DFT results

Pd2Ga (space group Pnma, orthorhombic) was studied in r2SCAN, where its formation energy equals -0.65 eV/atom. As measured, it has a formation enthalpy of -193 kJ/mol (give or take 0.021, by high-temperature direct synthesis calorimetry).

Zn2NiO4 (space group Imma, orthorhombic) was studied in r²SCAN+U, where its formation energy equals -1.27 eV/atom.

Within r²SCAN+rVV10, stannite Cu2CdSnSe4 (space group I-42m, tetragonal) is found to have a formation energy of -0.43 eV/atom.

Within r2SCAN, Pt2Ga3Ge (space group Pnma, orthorhombic) is found to have a formation energy of -0.56 eV/atom.

DyInO3 (space group R-3, rhombohedral) was studied in r2SCAN, where its formation energy equals -2.83 eV/atom.

Within r²SCAN+rVV10, Cd2SiTe4 (space group I-4) is found to have a formation energy of -0.33 eV/atom.

Within r2SCAN, MnCo6Ni (space group Fm-3m, cubic) is found to have a formation energy of 0.01 eV/atom.

Within r2SCAN, TaS (space group P-6m2, hexagonal) is found to have a formation energy of -0.80 eV/atom.

BaAg2GeS4 (space group I-42m, tetragonal) was studied in HSE06, where its formation energy equals -0.91 eV/atom.

Sc3ZrTiN5 (space group R3m, rhombohedral) was studied in r2SCAN, where its formation energy equals -2.09 eV/atom.

Within HSE06+D3, AgAlGe2P4 (space group I-4, tetragonal) is found to have a formation energy of -0.17 eV/atom.

YThSbAs (space group R3m, rhombohedral) was studied in r²SCAN+rVV10, where its formation energy equals -1.47 eV/atom.